DFT results

crystal & symmetry & system & functional & result & observed \\
\hline
Sc4Ag2AuAl & R-3m, no. 166 & - & SevenNet-0 (machine-learned potential) & volume 19.9 Å³/atom & - \\
Al4CO4 (aluminium tetraoxycarbide) & Cmc21, no. 36 & +6.75% shear strain between [010] and [100] & LAK & mean electron mass 0.40 m_e & - \\
Bi10Te3 & R-3m, no. 166 & - & rev-vdW-DF2 & volume 35.3 Å³/atom & - \\
UCdO4 & Cmmm, no. 65 & - & BEEF-vdW & volume 15.0 Å³/atom & volume 14.09 Å³/atom (diffraction) \\
Sc4AgHg2In & R-3m, no. 166 & - & r²SCAN & calculated band gap 0.00 eV & - \\
HfVNi4Si4 & Cmmm & on the lattice of HfZrNi4Si4 & r²SCAN & density of states within about 0.2 eV of the Fermi level 0.572 states/eV per atom; spin polarisation near the Fermi level -0.51 %; largest spin moment on one atom 2.023 μB & - \\
CsSnSb & P63mc & - & GGA-PBEsol & mean electron mass 0.56 m_e & - \\
Cu4InGaAl2S8 & Amm2 & +2% uniaxial strain along [100] & r²SCAN & lattice constant a 7.689 Å; lattice constant b 7.532 Å; lattice constant c 10.60 Å; density 4.053 g/cm³; mean distance to the nearest neighbour 2.294 Å; shortest distance from In to its first shell of neighbours 2.470 Å & - \\